Calculated properties

optB88-vdW predicts that cubic sodium bismuthide has a volume of 28 Å³ per atom.

PBE+D3(BJ) predicts that Hf2ZrSnS8 (P2/m) (+3.6% biaxial strain in the (001) plane) has a volume of 23 Å³ per atom.

rigid-ion Morse (force field) predicts that Ba4SrO5 (I4/mmm) has a volume of 20 Å³ per atom.

PBEsol gives TiSi₃Ge₄ (P4̄3m, #215) a volume of 22 Å³ per atom.

PBEsol gives Sr2NbSnO6 (I4/m) a volume of 14 Å³ per atom.

MACE-MPA-0 (machine-learned potential) gives strontium aluminum tantalate (Sr₂AlTaO₆) (P4/mmm, #123) a volume of 12 Å³ per atom.

PET-OMat-S (machine-learned potential) predicts that LiCo₃O₆ (C2/m, #12) (biaxial ε∥ = -2%, (001) plane) has a volume of 10 Å³ per atom.

PBEsol predicts that IrRhCu₆ (P6̄m2, #187) has a volume of 12 Å³ per atom.

PBE+D3(BJ) predicts that Ga2SeS (P-6m2) has a volume of 23 Å³ per atom.

PBE gives HfMoN₂ (P6̄m2, #187) (under 6 GPa) a volume of 11 Å³ per atom.

PBE gives Al₄PAs₃ (Amm2, #38) a volume of 23 Å³ per atom.

PBEsol predicts that gallium nitride (GaN) (biaxial ε∥ = +1.5%, (112̄0) plane) has a volume of 12 Å³ per atom. As measured, unstrained GaN (P63mc) has a volume of 11.52 Å³/atom (diffraction).

PBEsol gives CdZn4SSe4 (Imm2) a volume of 23 Å³ per atom.

PET-OMat-S (machine-learned potential) predicts that Fe₄CoPt₃ (I4/mmm, #139) (biaxial ε∥ = -1.2%, (001) plane) has a volume of 13 Å³ per atom.

PBEsol gives VHf₃N₄ (R3̄m, #166) (under 1.5 GPa) a volume of 11 Å³ per atom.

PW91 gives GaAlNSb (P3m1, #156) a volume of 20 Å³ per atom.